Simulation summary

## Au5Sn in P-1
HSE results
theoretical electronic band gap: 0.00 eV
experimental value: Au5Sn (R32): band gap = 0 eV (a metal, no gap)

## ferroelectric LiNbO3
HSE results
theoretical electronic band gap: 5.04 eV
experimental value: optical gap = 3.85 eV (optical absorption)

## Ga2SSe in P3m1
DD-PBE0 results
theoretical electronic band gap: 2.38 eV

## K2SrSnTe4 in I-42m, +1.5% uniaxial strain along [100]
EV93 results
theoretical electronic band gap: 1.37 eV

## CCdN2 in R-3m, (0001) biaxial strain, ε = -0.5%
rev-vdW-DF2 results
theoretical electronic band gap: 2.21 eV

## Pd5Zn2Cu in I4/mmm
HSE results
theoretical electronic band gap: 0.00 eV

## AlB2-type B2Mg, shear strain of +1.5% between the [1-100] and [11-20] directions
WC results
theoretical electronic band gap: 0.00 eV
experimental value: unstrained B2Mg (P6/mmm): band gap = 0 eV (a metal, no gap)

## ScGa2AlN4 in P-42m, -2.4% biaxial strain in the (100) plane
GGA-PBEsol results
theoretical electronic band gap: 2.59 eV

## SnPbSi2O8 in C2/m
GGA-PBEsol results
theoretical electronic band gap: 0.95 eV

## La2Zr2O7 in C2/m
HSE results
theoretical electronic band gap: 5.64 eV

## Sr2MgAlIn2 in Cm, +0.75% uniaxial strain along [010]
GGA-PBEsol results
theoretical electronic band gap: 0.00 eV

## C4CdHgN4S4 in I-4, at the lattice parameters of HgZnC4N4S4
GGA-PBEsol results
theoretical electronic band gap: 2.72 eV
experimental value: unstrained C4CdHgN4S4 (I-4): band gap = 3.27 eV

## AlS in R-3m
HSE06+D3(BJ) results
theoretical electronic band gap: 1.97 eV

## AgGa2Zr in P4/mmm, (001)-plane biaxial strain: +3%, cell clamped out of plane
HSE results
theoretical electronic band gap: 0.00 eV

## S2Sn in R-3m
rev-vdW-DF2 results
theoretical electronic band gap: 0.91 eV
experimental value: S2Sn (berndtite, P-3m1): band gap = 2.1 eV

## AgLiTe in Pnma
HISS results
theoretical electronic band gap: 1.93 eV

## I2Sr in P-62m
LDA results
theoretical electronic band gap: 2.80 eV

## Ge2RhZn3Zr3 in P-62m
HSE results
theoretical electronic band gap: 0.00 eV

## KNaBaSn in F-43m
B1WC results
theoretical electronic band gap: 1.36 eV

## GaIn3S2Se2 in R3m, uniaxial strain ∥ [11-20]: +3%, transverse dimensions constant
rVV10 results
remark: doubtful: the gap is so narrow that the bands may be crossed or inverted
theoretical electronic band gap: 0.13 eV

## Co3Ge2Sn in P6/mmm
PBEsol+DMFT results
theoretical electronic band gap: 0.00 eV

## As2W in C2/m
MS-B86bl results
theoretical electronic band gap: 0.00 eV

## FePtRhV in Pmmm, +1% uniaxial strain parallel to [001]
optB88-vdW results
remark: doubtful
theoretical electronic band gap: 0.00 eV

## Cu3Ni2Ru in P3m1
optB88-vdW results
theoretical electronic band gap: 0.00 eV